Calculated properties

With PBE+D3(BJ), we obtain for ZnAl2SiO6 [P-3m1] a computed lowest direct band-gap energy E_dir of 0.562 eV. With PBE+U, we obtain for Gd3Pd4Si4 [Immm] a heat of formation of -0.90 eV per atom. With r²SCAN, we obtain for Sc2GaAlO6 [P-6m2] (-1.5% uniaxial strain along [1-100]) a lattice parameter along the a axis of 3.222 Å, a lattice parameter c of 11.69 Å, a mass density of 4.420 g/cc, a mean NN distance of 1.933 Å, a shortest O nearest-neighbour distance of 1.858 Å and a d_max from O to its first coordination shell of 2.133 Å. Calculations on Zr5CN4 [C2/m] (+3% biaxial strain in the (001) plane, other dimensions held) with GGA-PBEsol yield a density of states within about 0.2 eV of the Fermi energy of 0.313 states/eV per atom, a strain energy of 39.22 meV/atom and an average in-plane stress (σxx + σyy)/2 (tensile > 0) of 16.39 GPa. Calculations on MgSnO2 [Imma] (at 8 GPa) with PBE+D3(BJ) yield a lattice parameter along the a axis of 5.420 Å, a b lattice parameter of 5.493 Å, a lattice parameter c of 7.567 Å, a mass density of 5.160 g/cc, a mean NN distance of 2.034 Å and a shortest Mg nearest-neighbour distance of 1.986 Å. With MS2, we obtain for rock-salt InN an atomic volume of 12.5 Å³/atom. In the lab, InN (P63mc) shows a volume of 15.39 Å³/atom (diffraction). Calculations on BN [P-6m2] (+1.5% uniaxial strain along [11-20]) with LDA yield a strain energy of 5.124 meV/atom and a σ_uniaxial (tensile > 0) of 12.37 GPa. With MACE-MPA-0 (machine-learned potential), we obtain for Ag2InAlSe4 [Aem2] a compression modulus of 43 GPa. With r²SCAN+D4, we obtain for eta2-AlCu [C2/m] (+3% biaxial strain in the (001) plane, other dimensions held) a density of states within about 0.2 eV of the Fermi energy of 0.201 states/eV per atom. With PBEsol+D3, we obtain for CaAl2Si2 [P-3m1] (+3% biaxial strain in the (0001) plane) a density of states within about 0.2 eV of the Fermi energy of 0.185 states/eV per atom, a strain energy of 17.96 meV/atom and an average in-plane stress (σxx + σyy)/2 (tensile > 0) of 4.310 GPa. With r²SCAN, we obtain for LiSe2NbO7 [Cmcm] (remark: doubtful: it includes the strain energy of another functional's geometry) a heat of formation of -1.67 eV per atom. Calculations on Sc4InAl2GaN8 [P2/m] (+2% uniaxial strain along [010], other dimensions held) with GGA-PBEsol yield a mean NN distance of 2.150 Å, a shortest N nearest-neighbour distance of 2.097 Å and a d_max from N to its first coordination shell of 2.326 Å. Calculations on MgZn2O3 [Cmc21] (+1.6% uniaxial strain along [010]) with rigid-ion Morse (force field) yield an atomic volume of 11.8 Å³/atom. With GGA-PBEsol, we obtain for CdZnNb2Se7 [C2] a computed band gap of 0.33 eV. Calculations on BiAlO3 [R3m] (+1.2% biaxial strain in the (0001) plane) with revTPSS yield a strain energy of 3.513 meV/atom and an average in-plane stress (σxx + σyy)/2 (tensile > 0) of 4.409 GPa. With GGA-PBEsol, we obtain for Ga2AlAs2Sb [P3m1] (+1.5% uniaxial strain along [11-20]) an atomic volume of 24.9 Å³/atom.